First-principles data

compound & symmetry & system & method & remark & result & expt. \\
\hline
Cd$_{6}$SSe$_{2}$Te$_{3}$ & Pmm2 & - & r2SCAN & - & a-axis lattice constant 4.465 Å; length of lattice vector b 13.41 Å; lattice parameter c 6.271 Å & - \\
CaLa$_{3}$Se$_{4}$ & Pm$\bar{3}$m & - & r2SCAN & - & a-axis lattice constant 6.077 Å & - \\
Ca$_{2}$Cu$_{4}$Ge$_{3}$Pt & C222 & As at the Ge position (AsGe) (4-fold site), 1 in 9 & r2SCAN & - & a-axis lattice constant 5.816 Å; length of lattice vector b 5.822 Å; lattice parameter c 10.16 Å; mean dopant–neighbour distance over the 4 closest atoms 2.485 Å; ΔV/V (per-atom volumes) 0.327 % & - \\
Cl$_{6}$MgV$_{2}$ & C2/m & - & r²SCAN+D3(BJ) & not the ground state & a-axis lattice constant 13.09 Å; length of lattice vector b 3.618 Å; lattice parameter c 8.500 Å; ρ 2.886 g/cm^3; mean NN distance 2.484 Å; β (conventional cell) 104.2 degrees & - \\
Hf$_{2}$NbS$_{8}$Zr & Pm & - & r²SCAN+D3(BJ) & - & a-axis lattice constant 5.855 Å; length of lattice vector b 3.565 Å; lattice parameter c 12.40 Å & - \\
Pb$_{6}$Se$_{5}$ & C2/m & Bi at the Pb position (BiPb) (site 2 of 2), 1 in 18 & r2SCAN & doubtful: the cells may differ in a second way, such as a distortion that only some of them made, so their differences needn't come from the stated change & a-axis lattice constant 7.454 Å; length of lattice vector b 12.85 Å; lattice parameter c 7.490 Å; mean dopant–neighbour distance over the 5 closest atoms 3.111 Å; ΔV/V (per-atom volumes) 0.655 % & - \\
stannite Cu2ZnGeS4 & I-42m & Mo substituting for Zn, 1 in 5 & r2SCAN & - & a-axis lattice constant 5.315 Å; lattice parameter c 10.58 Å; mean dopant–neighbour distance over the 4 closest atoms 2.316 Å; ΔV/V (per-atom volumes) 0.929 % & - \\
GaPt$_{2}$Ti$_{3}$ & P4/mmm & - & r2SCAN & - & a-axis lattice constant 2.809 Å; lattice parameter c 11.65 Å & - \\
FeS$_{4}$Yb$_{2}$ & I4$_{1}$/amd & Cu at the Fe position (CuFe), 1 in 4 & PBEsol & - & a-axis lattice constant 7.531 Å; lattice parameter c 10.66 Å & - \\
CrHfCN & Cm & Fe substituting for Cr, 1 in 8 & r2SCAN & - & a-axis lattice constant 5.445 Å; length of lattice vector b 3.152 Å; lattice parameter c 5.261 Å; mean dopant–neighbour distance over the 6 closest atoms 2.153 Å; ΔV/V (per-atom volumes) -0.675 % & - \\
H$_{2}$PdZr$_{2}$ & I4/mmm & - & r2SCAN & - & a-axis lattice constant 3.218 Å; lattice parameter c 12.48 Å; ρ 7.479 g/cm^3; mean NN distance 2.253 Å; minimum interatomic distance 2.094 Å & - \\
Fe$_{2}$PSiY & I4mm & Pt at the Fe position (PtFe), 1 in 10 & r2SCAN & - & a-axis lattice constant 3.886 Å; lattice parameter c 9.505 Å; mean dopant–neighbour distance over the 4 closest atoms 2.374 Å; ΔV/V (per-atom volumes) 1.575 % & - \\
Ag$_{3}$Cu$_{4}$In$_{3}$Sn$_{2}$ & Cm & - & r2SCAN & - & a-axis lattice constant 7.653 Å; length of lattice vector b 4.403 Å; lattice parameter c 14.28 Å; ρ 8.130 g/cm^3; mean NN distance 2.616 Å; avg. distance from Ag to its 10 NNs 2.890 Å & - \\
Mg2Al2S3Te2 & P-3m1 & - & HSE06+D3 & - & a-axis lattice constant 3.928 Å; lattice parameter c 16.12 Å; ρ 3.499 g/cm^3; mean NN distance 2.419 Å; average layer spacing d$_{avg}$ 16.12 Å & - \\
AsGeSbSr$_{2}$ & P$\bar{1}$ & Ga at the Ge position (GaGe), 1 in 6 & PBEsol & - & a-axis lattice constant 4.496 Å; length of lattice vector b 7.285 Å; lattice parameter c 9.716 Å; average distance from the dopant atom to the nearest neighboring atom 2.345 Å; ΔV/V (per-atom volumes) -0.012 % & - \\
K$_{3}$Nb$_{2}$O$_{9}$Ta & Pm & - & r2SCAN & - & a-axis lattice constant 4.028 Å; length of lattice vector b 3.976 Å; lattice parameter c 12.09 Å & - \\
Cu$_{5}$Pt$_{3}$ & R$\bar{3}$m & - & r2SCAN & - & a-axis lattice constant 5.367 Å; lattice parameter c 12.67 Å & - \\
TiIrP & P31m & C substituting for P (9-fold site), 1 in 9 & r2SCAN & - & a-axis lattice constant 6.171 Å; lattice parameter c 3.822 Å; mean dopant–neighbour distance over the 9 closest atoms 2.497 Å; ΔV/V (per-atom volumes) 0.177 % & - \\
In4Ga4SeTe7 & Pm & Ge substituting for Ga (site 2 of 4), 1 in 8 & r²SCAN+D3(BJ) & - & a-axis lattice constant 7.213 Å; length of lattice vector b 4.163 Å; lattice parameter c 17.37 Å; mean dopant–neighbour distance over the 4 closest atoms 2.748 Å; ΔV/V (per-atom volumes) 0.491 % & - \\
Cu$_{3}$Sn & P6$_{3}$/mmc & Au at the Sn position (AuSn), 1 in 6 & r2SCAN & - & a-axis lattice constant 5.461 Å; lattice parameter c 4.293 Å; mean dopant–neighbour distance over the 12 closest atoms 2.699 Å; ΔV/V (per-atom volumes) -1.291 % & - \\
Be2HgZnS4 & Cm & - & r2SCAN & - & a-axis lattice constant 12.53 Å; length of lattice vector b 3.687 Å; lattice parameter c 6.438 Å & - \\
MoSi$_{2}$Ta$_{2}$ & P4/mbm & - & r2SCAN & - & a-axis lattice constant 6.550 Å; lattice parameter c 3.538 Å & - \\
NbSbZr & Pnma & - & r2SCAN & - & a-axis lattice constant 7.374 Å; length of lattice vector b 3.810 Å; lattice parameter c 8.955 Å & - \\
Ba3LaTe4 & Cmmm & K substituting for Ba (site 1 of 2), 1 in 12 & r2SCAN & - & a-axis lattice constant 9.832 Å; length of lattice vector b 13.81 Å; lattice parameter c 4.846 Å; mean dopant–neighbour distance over the 6 closest atoms 3.626 Å; ΔV/V (per-atom volumes) 0.514 % & - \\
Heusler Co$_{2}$MnSn & - & - & PBEsol & - & a-axis lattice constant 5.901 Å & a = 6.003 Å (powder XRD) \\
Sn3Ge8Si & Pmm2 & - & r2SCAN & - & a-axis lattice constant 4.139 Å; length of lattice vector b 4.166 Å; lattice parameter c 17.75 Å & - \\
ordered Hf$_{0.5}$Zr$_{0.375}$Ti$_{0.125}$ & Pmn2$_{1}$ & W at the Zr position (WZr) (site 1 of 2), 1 in 12 & r2SCAN & - & a-axis lattice constant 9.999 Å; length of lattice vector b 6.381 Å; lattice parameter c 5.492 Å; mean dopant–neighbour distance over the 12 closest atoms 3.106 Å; ΔV/V (per-atom volumes) -1.237 % & - \\
Gd$_{2}$Ge$_{2}$O$_{7}$ (gadolinium pyrogermanate) & C2/m & - & PBEsol & - & a-axis lattice constant 7.074 Å; length of lattice vector b 9.222 Å; lattice parameter c 4.971 Å & - \\
ordered Zr$_{0.8}$Ti$_{0.2}$Zn & P4/mmm & - & r2SCAN & - & a-axis lattice constant 3.279 Å; lattice parameter c 16.48 Å; ρ 6.932 g/cm^3; mean NN distance 2.825 Å; minimum interatomic distance 2.725 Å & - \\
GeSi$_{5}$ & P6$_{3}$mc & - & HSE06 & - & a-axis lattice constant 3.852 Å; lattice parameter c 19.09 Å & - \\
NiV$_{7}$ & Im$\bar{3}$m & - & r2SCAN & - & a-axis lattice constant 5.890 Å & - \\
Pt$_{2}$Rh & I4/mmm & - & r2SCAN & - & a-axis lattice constant 2.754 Å; lattice parameter c 11.68 Å & - \\